With DFT-r2SCAN, we obtain for Sc2SiBSe [P6_3/mmc, #194] a cell volume per atom of 15.8 A^3/atom.

With DFT-r2SCAN, we obtain for Lu3B5O12 [Pmna, #53] a cell volume per atom of 9.0 A^3/atom.

Calculations on VLiSe2 [P6_3/mmc, #194] with DFT-r2SCAN yield a cell volume per atom of 17.9 A^3/atom.

With r2SCAN+U, we obtain for Ge2VO6 [P42/mnm] a cell volume per atom of 9.5 A^3/atom.

Calculations on Ti2BaO3F4 [Fmm2, #42] with r2SCANh yield a cell volume per atom of 14.8 A^3/atom.

Calculations on Al8Ba4O15 [P6_322, #182] with r2SCANh yield a cell volume per atom of 15.1 A^3/atom.

With DFT-r2SCAN, we obtain for CoSc6N4 [I4/mmm] a cell volume per atom of 13.2 A^3/atom.

Calculations on WSnBa2O6 [R3, #146] with DFT-r2SCAN yield a cell volume per atom of 16.9 A^3/atom.

Calculations on Mo2HfCrBa4O12 [R-3m, #166] with DFT-r2SCAN yield a cell volume per atom of 13.3 A^3/atom.

With DFT-r2SCAN, we obtain for BeZrP [P6_3/mmc, #194] a cell volume per atom of 13.7 A^3/atom.

Calculations on PtZrGe [Pnma, #62] with DFT-r2SCAN yield a cell volume per atom of 17.1 A^3/atom. When it is measured, the volume is 16.91 Å³/atom (295 K, diffraction).

With DFT-r2SCAN, we obtain for Cd2AgAsI2 [I-4m2, #119] a cell volume per atom of 34.2 A^3/atom.

Calculations on Ir2La2O7 [Fd-3m, #227] with DFT-r2SCAN yield a cell volume per atom of 13.1 A^3/atom.

Calculations on Zn3TeO6 [R-3, #148] with DFT-HSE06 yield a cell volume per atom of 11.3 A^3/atom. Experimentally, Zn3TeO6 (C2/c) has a volume of 11.32 Å³/atom (293 K, diffraction).

With r2SCAN+U, we obtain for NiO [P-3m1, #164] a cell volume per atom of 10.1 A^3/atom. Measurements on NiO (Fm-3m) find a volume of 9.11 Å³/atom (diffraction).

With DFT-r2SCAN, we obtain for V3Ru5CuGe [Cm] a cell volume per atom of 13.2 A^3/atom.

With r2SCAN+U, we obtain for VSm2O5 [Pnma, #62] a cell volume per atom of 14.1 A^3/atom.

With DFT-r2SCAN, we obtain for ScMg4AgS6 [Fddd, #70] a cell volume per atom of 18.2 A^3/atom.

Calculations on InGeTe2 [R-3m, #166] with r2SCAN+rVV10 yield a cell volume per atom of 27.8 A^3/atom.

Calculations on double perovskite BiYSr2O6 with DFT-r2SCAN yield a cell volume per atom of 14.9 A^3/atom.

Calculations on SnAl2O5 [Cm, #8] with DFT-r2SCAN yield a cell volume per atom of 12.2 A^3/atom.

With r2SCANh, we obtain for TaAg3Se4 [P-43m, #215] a cell volume per atom of 30.5 A^3/atom.

With r2SCAN+rVV10, we obtain for K2Te3 [Pnma, #62] a cell volume per atom of 36.8 A^3/atom. Measurements on it find a volume of 37.70 Å³/atom (diffraction).

Calculations on SiC [P6_3, #173] with DFT-r2SCAN yield a cell volume per atom of 10.4 A^3/atom. In the lab, SiC (R3m) shows a volume of 10.35 Å³/atom (diffraction).